First-principles data

Task: estimate the DFT-PBE result for YMn6Sn6 (Y166) [P6/mmm] (uniaxial strain ∥ [0001]: +1.2%).
Answer: volume 18 A^3/atom

Task: estimate the DFT-r2SCAN result for NiAuSn8 [C222].
Answer: volume 24 A^3/atom

Task: estimate the PET-OMat-S (machine-learned potential) result for Ta2Nb2AsP3 [Pmm2] (-2.4% uniaxial strain along [100]).
Answer: volume 16 A^3/atom

Task: estimate the TPSS result for BaO6SrZr2 [P4/mmm] ((001) biaxial strain, ε = +3%).
Answer: volume 15 A^3/atom

Task: estimate the MACE-MPA-0 (machine-learned potential) result for GeSi4Sn [P3m1] (uniaxial strain ∥ [1-100]: -0.75%).
Answer: volume 23 A^3/atom

Q: What does DFT (LDA) give for NaNbSSe [P-6m2]?
A: The volume is 18 A^3/atom.

Q: What does DFT-PBEsol give for Al8Cu2IrNi5 [Cmmm] (uniaxial strain ∥ [100]: -1.2%)?
A: The volume is 12 A^3/atom.

Q: What does rev-vdW-DF2 give for SSeTi [P-6m2] (P-6m2 atomic arrangement with 50% mixed pairs)?
A: The volume is 21 A^3/atom.

Task: estimate the MACE-MPA-0 (machine-learned potential) result for CdO4Sn2Zn [P4/mmm].
Answer: volume 15 A^3/atom

Task: estimate the DFT-r2SCAN result for Sn3PbGe4Si4 [Cm] (+0.5% uniaxial strain along [010]).
Answer: volume 26 A^3/atom

Task: estimate the PET-OMat-S (machine-learned potential) result for 2H-aluminum phosphide.
Answer: volume 21 A^3/atom

Q: What does DFT-PBEsol give for HO2Sc [Pa-3]?
A: The volume is 9 A^3/atom.

Q: What does DFT-PBEsol give for ordered InAs0.4Sb0.6 [R3m] (under 2 GPa)?
A: The volume is 31 A^3/atom.

Task: estimate the DFT-PBEsol result for Cu2GaInO4 [P2/m].
Answer: volume 12 A^3/atom

Q: What does DFT-PBEsol give for Ag3SnP7 [P21/m] (+2% biaxial strain in the (001) plane)?
A: The volume is 20 A^3/atom.
When unstrained Ag3SnP7 (P21/m) is measured, the volume is 19.82 Å³/atom (diffraction).

Task: estimate the DFT (LDA) result for Co3SSe2 [P4/nmm] (remark: doubtful).
Answer: volume 16 A^3/atom